Simulation summary

CaZnAl, film, in (100) orientation,, about 9 Å thick (on the ordered crystal's own axes); BEEF-vdW; workfunction 3.9 eV
CsCuS(100) [Cmcm, #63], 10.5 Å film; r²SCAN+SOC; electron affinity (EA) 0.8 eV
Ti$_{5}$MoZn$_{4}$ [P4/mmm, #123], Mo$_{\mathrm{Ti}}$ (q = 0) center (site 3 of 3), 40-atom cell, from the pure elements; PET-OMat-S (machine-learned potential); E$_{form}$ 0.4 eV
Nb$_{2}$Mn$_{3}$Ir [P6$_{3}$/mmc, #194], Ir$_{\mathrm{Mn}}$ (q = 0) center, 36-atom cell; hybrid DFT (HSE06); theoretical E$_{LUMO}$ − E$_{HOMO}$ 0.000 eV
LaZnSbS [R$\bar{3}$m, #166], P$_{\mathrm{Sb}}$ center, 1 in 8; optB86b-vdW; theoretical E$_{LUMO}$ − E$_{HOMO}$ 0.000 eV
FeMoO4 [F-43m], neutral Mo-on-Fe antisite, 24-atom cell; DFT (r2SCAN); average outward breathing displacement of the defect's nearest neighbours -0.016 Å; maximum atomic displacement in the host lattice 0.050 Å
Mn$_{2}$CoAl [F$\bar{4}$3m, #216], As$_{\mathrm{Co}}$ center, 1 in 8; r²SCAN+rVV10 (remark: doubtful: the moment doesn't fit the electron count, so bands are partly filled on this k-mesh); net spin magnetic moment per cell 69.26 μB; maximum spin magnetic moment on a single atom 3.885 μB
La$_{2}$AsSb(11$\bar{2}$0) [P6$_{3}$/mmc, #194], 11.0 Å film; DFT-PBEsol; E$_{surf}$ 1.0 J/m2
InAl2As3 [Cmc21], neutral Al vacancy, 36-atom cell; hybrid DFT (HSE06) (remark: doubtful: the moment doesn't fit the electron count, so bands are partly filled on this k-mesh); theoretical largest eigenvalue gap in the neighborhood of the Fermi level 1.233 eV; theoretical E$_{LUMO}$ − E$_{HOMO}$ 0.000 eV; net spin magnetic moment per cell 1.5 μB; maximum spin magnetic moment on a single atom 0.367 μB
YbF$_{3}$, film, in (010) orientation,, about 10 Å thick; DFT-PBEsol; workfunction 8.4 eV
Mg4La4Zn3CdIn4 [P-43m]; r²SCAN+D3(BJ)+SOC; heat of formation -0.4 eV per atom
YInGa$_{4}$N$_{6}$ [Cm, #8], C$_{\mathrm{N}}$ center (site 3 of 4), 16.7% C; DFT-PBEsol; theoretical E$_{LUMO}$ − E$_{HOMO}$ 0.000 eV
Ga$_{6}$PAs$_{5}$ [P$\bar{4}$m2, #115], Vac$_{\mathrm{Ga}}$ (q = 0) center (site 3 of 3), 24-atom cell, from the pure elements; DFT-PBEsol; E$_{form}$ 3.7 eV
Mg$_{2}$ZrRh [F$\bar{4}$3m, #216], Sn$_{\mathrm{Mg}}$ center (next to 4 Mg and 4 Zr), 1 in 16; DFT (r2SCAN); electronic density of states near the Fermi level (within about 0.4 eV) 0.727 states/eV per atom
Ruddlesden-Popper Sr$_{2}$TiO$_{4}$; HISS; theoretical band-gap energy 4.3 eV; vs expt.: band gap 3.25 eV (powder, photoelectrochemical photocurrent spectrum)
YIn$_{7}$ [Fm$\bar{3}$m, #225], Mg$_{\mathrm{In}}$ center (next to 12 In), 1 in 28; DFT (r2SCAN); a 9.336 Å; average bond length at the dopant site (12 nearest neighbors) 3.276 Å; relative change in mean atomic volume -0.966 %
Pd$_{3}$Bi [Pmma, #51], Vac$_{\mathrm{Pd}}$ (q = 0) center (site 2 of 4), 32-atom cell, Bi-rich; DFT (r2SCAN); E$_{form}$ 0.1 eV
SrPdIn [P$\bar{6}$m2, #187]; BEEF-vdW; electronic density of states near the Fermi level (within about 0.4 eV) 0.631 states/eV per atom
Zn$_{4}$Hf$_{3}$SnO$_{12}$ [P$\bar{1}$, #2]; DFT-PBEsol; volume per atom 11 A^3/atom
GaAlAsSb [Pmm2], (010) surface, 10.5 Å film; r²SCAN+D3(BJ)-ATM; E$_{surf}$ 0.8 J/m2
ZrTaW$_{2}$C$_{4}$ [P$\bar{1}$, #2]; DFT (r2SCAN); a 3.149 Å; unit-cell parameter b 5.447 Å; c 5.521 Å; mass per unit volume 12.78 g cm⁻³; average distance from each atom to its closest neighbor 2.180 Å; Zr–neighbour distance averaged over the 6 closest atoms 2.290 Å
Cd5S2SeTe2 [Cm]; HISS+SOC; theoretical smallest direct gap 1.495 eV
MnFePd$_{3}$Ni$_{3}$ [P4mm, #99], Fe$_{\mathrm{Ni}}$ (q = 0) center (next to 2 Fe, 2 Mn, 6 Ni and 2 Pd), 32-atom cell, from the pure elements; r²SCAN+rVV10 (remark: doubtful: it includes the strain energy of another functional's geometry); E$_{form}$ 0.2 eV
In3Al2AsSb4 [C2]; r²SCAN+SOC; hole eff. mass (directional harmonic avg.) 0.093 mₑ
Ag2ZrCl6 [R-3], (11-20) surface, 9.9 Å film; DFT-PBEsol; theoretical smallest direct gap 2.577 eV
CaFeIrP$_{2}$(100) [I$\bar{4}$m2, #119], 5.8 Å film; PET-OMat-S (machine-learned potential) (remark: doubtful: the cells may differ in a second way, such as a distortion that only some of them made, so their differences needn't come from the stated change); E$_{surf}$ 1.3 J/m2
CdIn$_{4}$P$_{4}$Se [R3m, #160]; mBEEF; theoretical band-gap energy 1.0 eV
HfZrMoS$_{6}$ [P312, #149]; rev-vdW-DF2; volume per atom 20 A^3/atom
RuIn$_{3}$ [P4$_{2}$/mnm, #136]; DFT (r2SCAN); theoretical band-gap energy 0.4 eV
Pt$_{2}$CuAl [Pmmm, #47], Zn$_{\mathrm{Cu}}$ center, 1 in 8; hybrid DFT (HSE06); electronic density of states near the Fermi level (within about 0.4 eV) 0.178 states/eV per atom
MgZrSi2O7 [C2], neutral Si vacancy, 33-atom cell, from the pure elements; MS1 (remark: doubtful: it includes the strain energy of another functional's geometry); E$_{form}$ 13.7 eV
CdZn3S2Se2 [Amm2]; DFT-PBEsol (remark: doubtful); static dielectric constant κ 10